When rock-salt YbTe is calculated with HSE06+D3, the theoretical VBM–CBM gap is 0.99 eV. When it is measured, the band gap is 1.8 eV (from the 4f states to the 5d bands, at an unstated temperature). We ran HSE06 with spin-orbit coupling on CaTaO2N [Pmc21] (on the r2SCAN structure) and found that its theoretical VBM–CBM gap is 2.64 eV. As measured, CaTaO2N (alloy, Pnma) has a band gap of 2.6 eV. We ran BEEF-vdW on Ga1 S9 Sb1 Tb4 [Aea2] (remark: 4f levels left out) and found that its theoretical E_g^dir is 2.34 eV. Measurements on Ga1 S9 Sb1 Tb4 (Aea2) find a band gap of 2.44 eV (orthorhombic). When C6 Cr23 [Fm-3m] is calculated with RPBE, the average volume per atom is 10.3 Å^3/atom. Measurements on it find a volume of 10.41 Å³/atom (diffraction). When HfMo2 [Fd-3m] (on the r2SCAN structure) is calculated with RPA, the formation energy per atom is -0.13 eV per atom. As measured, it has a formation enthalpy of -19.2 kJ/mol (powder, high-temperature direct synthesis calorimetry). When hexagonal La2O3 [P-3m1] is calculated with optB86b-vdW, the isotropic modulus of rigidity is 43.4 GPa, the isotropic modulus of elasticity E is 116 GPa, the isotropic Poisson's ratio is 0.339, the elastic constant C11 is 209 GPa, the elastic constant C12 is 126 GPa and the elastic constant C13 is 84.7 GPa. We ran r2SCANh on orthorhombic CsPbBr3 [Pnma] and found that its theoretical VBM–CBM gap is 2.87 eV. When DyAs [Fm-3m] is calculated with AM05, the formation energy per atom is -1.54 eV per atom. In experiments on it, the formation enthalpy is -78.1 kcal/mol (NaCl structure). When T′-Nd2CuO4 [I4/mmm] is calculated with r2SCANh, the formation energy per atom is -2.86 eV per atom. When Br1 Cu1 Se3 [Pmna] is calculated with r2SCAN+rVV10, Reuss's bound, as under hydrostatic pressure, the incompressibility is 18 GPa. We ran rVV10 on chernovite-(Y) (YAsO4) and found that its theoretical E_g^dir is 3.55 eV. When Mg3Cd [P63/mmc] is calculated with MS2, the average volume per atom is 21.2 Å^3/atom. When orthorhombic TbMnO3 is calculated with HSEsol, the formation energy per atom is -2.96 eV per atom. We ran mBJ on rutile-type MnF2 (structure optimized with r2SCAN+U) and found that its theoretical E_g^dir is 5.41 eV. Measurements on it find a band gap of 9.0 eV (rutile). When alpha-CuN3 is calculated with DFT-HSE06, the theoretical VBM–CBM gap is 3.39 eV. Experiment gives CuN3 (I41/a) a band gap of 4.17 eV. When A15 Nb3Al is calculated with DFT-PBE, the formation energy per atom is -0.18 eV per atom. When Nb3Al (Pm-3n) is measured, the formation enthalpy is -77 kJ/mol (powder, 298 K, Knudsen effusion vapour pressure). When Pb2 Pd1 [I4/mcm] is calculated with DFT-PBEsol, the a-axis lattice constant is 6.874 Å and the c is 5.819 Å. Experimentally, it has a = 6.849, c = 5.833 Å (CuAl2 type, X-ray diffraction). We ran RPBE on 1T-NiTe2 and found that its a-axis lattice constant is 3.923 Å and its c is 5.508 Å. In the lab, it shows a = 3.869, c = 5.308 Å (melonite, cadmium iodide type). When CsCl-type CsI [Pm-3m] is calculated with r2SCAN0, the isotropic modulus of rigidity is 7.31 GPa, the isotropic modulus of elasticity E is 18.2 GPa, the isotropic Poisson's ratio is 0.243, the elastic constant C11 is 24.0 GPa, the elastic constant C12 is 5.7 GPa and the elastic constant C13 is 5.7 GPa. Measurements on CsI (Pm-3m) find a shear modulus of 7.28 GPa (CsCl type, 295 K, Hill average of measured single-crystal constants, ultrasonic pulse), a Young's modulus of 18 GPa (cubic, 293 K, polycrystal average from single-crystal data), a Poisson's ratio of 0.26 (CsCl type), a C11 of 24.46 GPa (CsCl type, single crystal, 298 K, adiabatic) and a C12 of 6.7 GPa (single crystal, 298 K, adiabatic). When bixbyite-type Tm2S3 is calculated with DFT-PBEsol, the average volume per atom is 23.6 Å^3/atom. Experiment gives it a volume of 24.35 Å³/atom (diffraction). We ran DFT-r2SCAN on 211 MAX phase Ta2AlC and found that its formation energy per atom is -0.59 eV per atom. We ran DFT-PBE on gamma-CuBr and found that its highest zone-center phonon frequency with LO-TO splitting is 145 cm^-1 and its LO phonon frequency at Γ is 145 cm^-1. When it is measured, the zone-centre LO phonon is 169 cm⁻¹. We ran B3LYP on β-RuP4 and found that its theoretical E_g^dir is 2.54 eV. Measurements on it find a band gap of 0.64 eV (h, triclinic, powder, 400 to 550 K, thermal gap, twice the resistivity activation energy, resistivity vs temperature). When Cd1 Cs2 Se8 Sn3 [P2_12_12_1] is calculated with r2SCAN+D4, the theoretical E_g^dir is 1.63 eV. Experiment gives it a band gap of 2.16 eV (orthorhombic). We ran HSE06+D3 on Heusler Ni2MnSn [Fm-3m] and found that its magnetic moment is 1.16 μB/atom. Measurements on it find a saturation moment per atom of 1.05 μB (L21, spontaneous magnetisation at 4.2 or 5 K). We ran CAM-B3LYP on NdVO4 [I41/amd] (on the r2SCAN structure) (remark: 4f levels left out) and found that its theoretical VBM–CBM gap is 7.66 eV. In the lab, NdVO4 (I41/amd) shows an optical gap of 3.72 eV (zircon, single crystal, 298 K, direct, from Urbach-edge fit, optical absorption). When spinel ZnCr2S4 [Fd-3m] is calculated with r2SCAN+D4 (remark: without LO-TO splitting), the highest Γ-point phonon frequency is 393 cm^-1. When Fe1 Ti1 [Pm-3m] is calculated with revPBE+D3, the formation energy per atom is -0.48 eV per atom. In the lab, Fe1 Ti1 (Pm-3m) shows a formation enthalpy of -45 kJ/mol (at 298 K, by solution calorimetry). We ran LAK on Ag1 Ga1 Te2 [I-42d] and found that its average volume per atom is 32.9 Å^3/atom. In the lab, it shows a volume of 29.51 Å³/atom (diffraction). We ran OFR2 on 2H-GaS and found that its a-axis lattice constant is 3.574 Å and its c is 15.896 Å. Measurements on it find a = 3.587, c = 15.492 Å (hexagonal). We ran revTPSS on Co1 Pt3 [Pm-3m] and found that its formation energy per atom is -0.07 eV per atom. We ran DFT-HSE06 on B2 YRh [Pm-3m] and found that its formation energy per atom is -1.01 eV per atom. In experiments on it, the formation enthalpy is -152.2 kJ/mol, or -0.7887 eV/atom (powder, direct synthesis calorimetry at 1473 K).